{"compound": "1T-VTe2", "space_group": "#164", "system": "-4.5% equibiaxial strain in (0001), other strain components zero", "method": "r2SCAN+D3(BJ)", "remark": "without LO-TO splitting", "highest Γ-point phonon frequency [1/cm]": 293}
{"compound": "VTi2SiC4", "space_group": "#156", "system": "-1.5% axial strain in the [11-20] direction", "method": "DFT-LDA", "density of states N(E) averaged over approximately EF ± 0.2 eV [states/eV per atom]": 0.370}
{"compound": "Zn3Al", "space_group": "R-3m", "system": "on the lattice of Au3Al", "method": "HSE12s", "remark": "doubtful", "density of states N(E) averaged over approximately EF ± 0.2 eV [states/eV per atom]": 0.253, "⟨vF⟩ [10⁵ m/s]": 11.31}
{"compound": "LiGaSeS", "space_group": "#24", "system": "(001) in-plane biaxial strain of +1.5%", "method": "HLE16", "direction-averaged optical dielectric constant": 4.245, "zero-frequency electronic refractive index (directional average)": 2.060}
{"compound": "InScO3", "space_group": "#74", "method": "MACE-MPA-0 (machine-learned potential)", "remark": "without LO-TO splitting", "highest Γ-point phonon frequency [1/cm]": 635}
{"compound": "K3VSe4", "space_group": "#217", "method": "PET-OMat-S (machine-learned potential)", "remark": "without LO-TO splitting", "highest Γ-point phonon frequency [1/cm]": 351}
{"compound": "In3Ga2AlAs6", "space_group": "#21", "method": "GW (G0W0 from r2SCAN)", "calculated direct band gap [eV]": 0.936}
{"compound": "CuI", "space_group": "Cmme", "method": "r2SCAN+D3(BJ)", "cell volume per atom [Å3/atom]": 30.0, "experimental value": "CuI (F-43m): volume 29.08 Å³/atom (diffraction)"}
{"compound": "cotunnite-type CaH2", "method": "DFT (PBEsol)", "calculated band gap Eg [eV]": 2.80}
{"compound": "Hf2NbSb", "space_group": "P4/mmm", "method": "rVV10", "formation enthalpy [eV atom⁻¹]": -0.26}
{"compound": "NaHClBr", "space_group": "#8", "method": "AM05", "remark": "without LO-TO splitting", "highest Γ-point phonon frequency [1/cm]": 1331}
{"compound": "2H-Si0.5Ge0.5", "system": "at 2 GPa", "method": "HSE06 hybrid DFT", "calculated direct band gap [eV]": 1.143}